{"compound": "Pt5Al2B", "space_group": "Cmmm, No. 65", "method": "PBE", "average volume per atom [Å3/atom]": 14.1}
{"compound": "Pd3Pb2Te2", "space_group": "Pmmn", "method": "r2SCAN+rVV10", "average volume per atom [Å3/atom]": 23.6, "measured": "volume 23.04 Å³/atom (diffraction)"}
{"compound": "MoSn5Se2", "space_group": "P-3m1, No. 164", "method": "r2SCAN+rVV10", "average volume per atom [Å3/atom]": 25.0}
{"compound": "YAuO2", "space_group": "P63/mmc", "method": "r2SCAN", "average volume per atom [Å3/atom]": 16.5}
{"compound": "CaMgN2H2", "space_group": "P3m1, No. 156", "method": "r2SCAN", "average volume per atom [Å3/atom]": 10.8}
{"compound": "BiI2Br", "space_group": "Imm2, No. 44", "method": "r2SCAN", "average volume per atom [Å3/atom]": 43.3}
{"compound": "Li2TiN2", "space_group": "P-3m1, No. 164", "method": "r2SCAN", "average volume per atom [Å3/atom]": 8.8}
{"compound": "ScMgSi", "space_group": "P-62m, No. 189", "method": "r2SCAN", "average volume per atom [Å3/atom]": 19.1}
{"compound": "GaAsCl", "space_group": "P-3m1, No. 164", "method": "r2SCAN+rVV10", "average volume per atom [Å3/atom]": 26.0}
{"compound": "ThRhSb", "space_group": "P63mc, No. 186", "method": "r2SCAN", "average volume per atom [Å3/atom]": 23.8}
{"compound": "BaAu2", "space_group": "P6/mmm", "method": "r2SCAN+rVV10", "average volume per atom [Å3/atom]": 27.6, "measured": "volume 27.44 Å³/atom (diffraction)"}
{"compound": "InSCl", "space_group": "R-3m", "method": "rev-vdW-DF2", "average volume per atom [Å3/atom]": 24.8}
{"compound": "BaAuTl3", "space_group": "I4mm, No. 107", "method": "r2SCAN+rVV10", "average volume per atom [Å3/atom]": 29.5}
{"compound": "KB2F7", "space_group": "Pc", "method": "r2SCAN+rVV10", "average volume per atom [Å3/atom]": 12.8}
{"compound": "zabuyelite (Li2CO3)", "space_group": "C2/c", "method": "HSE06+D3", "average volume per atom [Å3/atom]": 9.3, "measured": "volume 9.74 Å³/atom (diffraction)"}
{"compound": "NaPS2", "space_group": "P21/m, No. 11", "method": "HSE06+D3", "average volume per atom [Å3/atom]": 22.4}
{"compound": "Fe2VSi", "space_group": "Fm-3m, No. 225", "method": "r2SCAN", "average volume per atom [Å3/atom]": 11.1, "measured": "volume 11.15 Å³/atom (diffraction)"}
{"compound": "Hg2AsI", "space_group": "Pmma, No. 51", "method": "r2SCAN+D4", "average volume per atom [Å3/atom]": 33.1}
{"compound": "La3Cd5Zn", "space_group": "P-62m, No. 189", "method": "r2SCAN", "average volume per atom [Å3/atom]": 26.3}
{"compound": "Hf6FeBi2", "space_group": "P-62m", "method": "r2SCAN", "average volume per atom [Å3/atom]": 21.4}
{"compound": "Hf2(CN2)N2", "space_group": "P-3m1, No. 164", "method": "r2SCAN", "average volume per atom [Å3/atom]": 12.3}
{"compound": "KCuZrSe3", "space_group": "Cmcm, No. 63", "method": "r2SCAN", "average volume per atom [Å3/atom]": 24.3}
{"compound": "Ni3Si7P10", "space_group": "Cm", "method": "r2SCAN", "average volume per atom [Å3/atom]": 17.2}
{"compound": "Mg3ScPS3", "space_group": "P4/mmm, No. 123", "method": "HSE06", "average volume per atom [Å3/atom]": 18.0}